* BaSeBr [Immm]: PBEsol+D3(BJ) one-third of the trace of the high-frequency dielectric tensor 3.900, long-wavelength index of refraction (isotropic average) 1.975
* Heusler Co<sub>2</sub>MnGa [Fm-3m, #225], uniaxial strain ε = +4.5% along [111]: r²SCAN (remark: without LO-TO splitting) highest Γ-point phonon frequency 278 cm⁻¹ [measured: Co2MnGa (Fm-3m): highest zone-centre phonon = 260 cm⁻¹ (film, room-temperature infrared reflectance and transmittance)]
* CaPtMnSi<sub>2</sub> [I-4m2, #119]: MACE-MPA-0 (machine-learned potential) second-order elastic constant C<sub>44</sub> 63.10 GPa, polycrystalline Poisson's ratio ν (Hill average) 0.256, polycrystalline longitudinal sound velocity 5.155 km s⁻¹, aggregate shear-wave velocity V<sub>S</sub> 2.951 km s⁻¹, Debye temperature from elastic wave velocities 379.5 K
* ordered ZnS<sub>0.4</sub>Se<sub>0.2</sub>Te<sub>0.4</sub> [R3m, #160], uniaxial strain ε = +1.5% along [1-100]: HSE lowest ω<sub>opt</sub>(Γ) (< 0 if imaginary) 34.87 cm⁻¹
* K<sub>2</sub>SrMg<sub>2</sub>S<sub>4</sub> [C2/m, #12]: MACE-MPA-0 (machine-learned potential) lowest ω<sub>opt</sub>(Γ) (< 0 if imaginary) 47.71 cm⁻¹
* LiScNiSi [F-43m, #216]: DD-RSH-CAM theoretical direct band gap 1.110 eV
* Rb<sub>3</sub>AuSeS [R3c, #161]: r²SCAN theoretical E<sub>gap</sub> 2.50 eV
* YbNi<sub>2</sub>Si<sub>2</sub> [I4/mmm, #139], biaxial ε<sub>∥</sub> = +1.5%, (100) plane: HSE theoretical E<sub>gap</sub> 0.00 eV